cubic CsPbBr3: theory against experiment

### Lattice constant a
| source | value | notes |
|---|---|---|
| HSE06 | 5.961 Å | calculated |
| LDA | 5.786 Å | calculated |
| PBEsol | 5.868 Å | calculated |
| PBE | 6.007 Å | calculated |
| r2SCAN | 5.944 Å | calculated |
| expt. | 5.874 Å | cubic perovskite |
| expt. | 5.87 Å | diffraction |

### C44
| source | value | notes |
|---|---|---|
| PET-OMAD-S+D3(BJ) (machine-learned potential) | 2.89 GPa | calculated |
| r2SCAN+rVV10 | 4.8 GPa | calculated |
| revTPSS | 4.3 GPa | calculated |
| MACE-MPA-0 (machine-learned potential) | 4.29 GPa | calculated |
| revPBE+D3(BJ) | 5.18 GPa | calculated |
| vdW-DF2 | 4.19 GPa | calculated |
| PBEsol | 3.95 GPa | calculated |
| LDA | 3.83 GPa | calculated |
| CHGNet 0.3.0 (machine-learned potential) | 1.68 GPa | calculated |
| PBE+D3(BJ) | 4.68 GPa | calculated |
| HSE06 | 4.61 GPa | calculated |
| r2SCAN+D3(BJ) | 4.86 GPa | calculated |
| PBE | 4.27 GPa | calculated |
| r2SCAN | 4.86 GPa | calculated |
| expt. | 2.45 GPa | at 420 K, by inelastic neutron scattering, on a single crystal |

### Volume
| source | value | notes |
|---|---|---|
| HSE06 | 42.37 Å³/atom | calculated |
| r2SCAN+rVV10 | 40.71 Å³/atom | calculated |
| SCAN0 | 41.08 Å³/atom | calculated |
| CHGNet 0.3.0 (machine-learned potential) | 43.79 Å³/atom | calculated |
| PBEsol | 40.59 Å³/atom | calculated |
| LDA | 38.58 Å³/atom | calculated |
| PBE+D3 | 41.74 Å³/atom | calculated |
| PW91 | 43.18 Å³/atom | calculated |
| LAK | 42.78 Å³/atom | calculated |
| SevenNet-l3i5 (machine-learned potential) | 43.45 Å³/atom | calculated |
| PBE | 43.34 Å³/atom | calculated |
| PET-OMat-S (machine-learned potential) | 43.33 Å³/atom | calculated |
| vdW-DF-cx | 41.49 Å³/atom | calculated |
| r2SCAN | 41.85 Å³/atom | calculated |
| expt. | 40.45 Å³/atom | diffraction |